PET-OMAD-S (machine-learned potential) gives LaNi2Ge2 (I4/mmm) a volume of 16.9 Å³ per atom. DFT (PBEsol) predicts that HfTaCSb (P-6m2) has a volume of 16.1 Å³ per atom. DFT (r2SCAN) predicts that ZnAu2SiS4 (Pmn21, orthorhombic) has a volume of 21.1 Å³ per atom. EAM (force field) gives AgNi5 (Cmmm, orthorhombic) a volume of 12.1 Å³ per atom. r²SCAN+SOC predicts that ZrCu5Ga (P4/mmm) has a volume of 14.5 Å³ per atom. DFT (PBEsol) predicts that Zr3NiAgCuAl3 (P-6) has a volume of 16.7 Å³ per atom. vdW-DF3-opt2 predicts that tetragonal SrTiO3 (I4/mcm, tetragonal) has a volume of 11.9 Å³ per atom. Measurements on it find a volume of 11.84 Å³/atom (diffraction). MACE-MPA-0 (machine-learned potential) predicts that Ca2MgN2 (C2/m, monoclinic) (+0.5% (001) biaxial strain) has a volume of 17.5 Å³ per atom. PET-MAD-S 1.6 (machine-learned potential) gives In3BP3Sb (Amm2, orthorhombic) a volume of 23.6 Å³ per atom. hybrid DFT (HSE06) gives AuAsTe4 (C2/m) (at 4.5 GPa) a volume of 25.0 Å³ per atom. DFT (r2SCAN) gives pyrite-type SiN2 (+1.5% uniaxial deformation along [110]) a volume of 7.4 Å³ per atom. MS2 gives K2MgZnAs2 (P-4m2, tetragonal) a volume of 25.3 Å³ per atom. HSEsol+SOC gives Ga2SnS (I-42d, tetragonal) a volume of 24.3 Å³ per atom. PET-MAD-S 1.6+D3(BJ) (machine-learned potential) gives Li2LaBiSe2S2 (P2/m, monoclinic) a volume of 23.1 Å³ per atom. hybrid DFT (HSE06) gives Pd2AgZn (Fm-3m, cubic) (at 16 GPa) a volume of 13.9 Å³ per atom. DFT-LDA predicts that RuIr (Pmma) has a volume of 13.5 Å³ per atom.